Simulation summary

Li2BaGeSe4 (I-42m) | r2SCAN+rVV10 with independent particles and HSE06's gap, where absorption reaches 1 per μm (remark: 1.11 eV above the gap) | absorption onset (α = 1 μm⁻¹) 3.37 eV
ScTaS4 (P2/m) | r2SCAN+rVV10 | ΔHf -1.5 eV atom⁻¹
LaRuBN (P4/nmm) | r2SCAN | cell volume per atom 14 Å³ per atom
BaNiH3 (Pm-3m) | r2SCAN | net spin moment 0.0 μ_B/atom
Sr3Al2As4 (C2/c) | r2SCAN+rVV10 | ΔHf -1.2 eV atom⁻¹
InS (Pnnm) | HSE06 | computed lowest direct bandgap 2.65 eV | density 4.78 g/cm3 | E_compound − E_competing phases 18 meV/atom [measured: smallest direct gap = 2.58 eV (orthorhombic, single crystal, 10 K, optical absorption), density = 5.18 g/cm³]
NbSb2 (C2/m) | r2SCAN | cell volume per atom 23 Å³ per atom [measured: volume = 22.35 Å³/atom (diffraction)]
Sn3NBr3 (P-6) | DD-RSH-CAM with spin-orbit coupling | computed DD-RSH-CAM direct–fundamental gap difference Eg,dir − Eg 0.31 eV